cubic MgCu$_2$ (Fd-3m), Zn on the Cu site, substitution level 1/16 by SevenNet-l3i5 (machine-learned potential) => substitution energy -0.3 eV
AlBiO3 (R-3), (11-20) surface, 7.6 Å film by DFT-PBEsol => mean distance to the nearest neighbour 1.917 Å, distance between the film's outermost nuclei 6.823 Å, shortest distance between two atoms 1.763 Å
hexagonal diamond silicon (10-10) surface (P6$_3$/mmc), 6.7 Å slab, dangling bonds saturated with H by DFT-PBEsol => calculated band gap 1.0 eV [measured: bulk Si (4-layer polytype, P63/mmc): band gap 1.2 eV (optical transmission)]
anhydrite (calcium sulphate), Ag on the Ca site, substitution level 1/8 by DFT-r2SCAN => lattice constant a 6.960 Å, lattice constant b 6.287 Å, lattice constant c 6.943 Å, mean distance from the doped site to its 8 nearest neighbours 2.500 Å, change in volume per atom -0.305 %
rhombohedral Co$_3$GeSnS$_2$ (R-3m), Li on the Ge site, substitution level 1/4 by DFT-PBEsol => lattice constant a 5.156 Å, lattice constant c 12.91 Å, mean distance from the doped site to its 8 nearest neighbours 2.741 Å, change in volume per atom 1.102 %
tetragonal ordered Ta$_{0.5}$Nb$_{0.5}$Te$_4$ (P422) by RPBE => bulk modulus 28 GPa
orthorhombic lead hafnate (Pbam), Al on the Pb site (4-fold site), substitution level 1/8 by r2SCAN+rVV10 (remark: doubtful: it includes the strain energy of another functional's geometry) => substitution energy -0.5 eV
trigonal AuCu$_2$I$_3$ (P3m1), neutral I-site vacancy (site 3 of 6), vs. pure elements, 36 atoms/cell by DFT (LDA) (remark: doubtful: it includes the strain energy of another functional's geometry) => formation energy 3.6 eV
orthorhombic ordered PtGe$_{0.5}$Si$_{0.5}$ (Pmma) by PET-MAD-S 1.6 (machine-learned potential) => formation energy -0.4 eV per atom
sulvanite-type copper vanadium selenide, neutral Cu-site vacancy, vs. pure elements, 32 atoms/cell by DFT-PBEsol => formation energy 1.1 eV
rhombohedral SnCdSSe (R3m), free-standing 2D crystal, 2-layer-thick film by rev-vdW-DF2 => mean distance to the nearest neighbour 2.618 Å, height between the outermost atoms 12.91 Å, mean spacing of the layers 7.926 Å
trigonal Si$_2$CGe (11-20) surface (P3m1), 8.5 Å slab by DFT-PBEsol => mean distance to the nearest neighbour 2.003 Å, distance between the film's outermost nuclei 8.307 Å, shortest distance between two atoms 1.820 Å